U2Ni3Si6 (space group Cmmm); the Hubbard-I limit (on PBEsol, with multiplets scaled as the lanthanides' are); valence state of the f-block ion (Hubbard-I limit): 4; valence-band-to-f charge-transfer energy in the Hubbard-I approximation: 0.3 eV
CeNiGe (space group P63/mmc); the Hubbard-I limit (on PBEsol, with multiplets scaled to measurement); valence state of the f-block ion (Hubbard-I limit): 3; valence-band-to-f charge-transfer energy in the Hubbard-I approximation: 4.3 eV
U2W2C3 (space group C2/m); the Hubbard-I limit (on PBEsol, with multiplets scaled as the lanthanides' are); valence state of the f-block ion (Hubbard-I limit): 4